When hexacarbonylchromium [Pnma] is calculated with B3LYP (remark: it relaxed far from the starting structure), the cell length a is 16.473 Å, the unit cell dimension b is 13.022 Å and the c is 7.586 Å. Measurements on it find a = 11.474, b = 10.894, c = 6.189 Å (11 K, diffraction, on the paper's own axes).